Calculations on TiNbMoAl (F-43m) (on the lattice of TiNbMoRu) with DFT (r2SCAN) yield a calculated energy gap of 0.00 eV. With GW (G₀W₀@PBE), we obtain for cubic BaF2 (Fm-3m) a calculated energy gap of 9.70 eV. As measured, it has a band gap of 10.5 eV. With HSE06@PBE, we obtain for 2H-tin disulfide (P-3m1) (-0.8% (0001) biaxial strain) a calculated energy gap of 2.12 eV. In experiments on SnS2 (P-3m1), the band gap is 2.22 eV (single crystal, n-type, grown by chlorine vapor transport). Calculations on trigonal Pb₂MgS₃ (P-3m1) with DFT-PBEsol yield a calculated energy gap of 0.31 eV.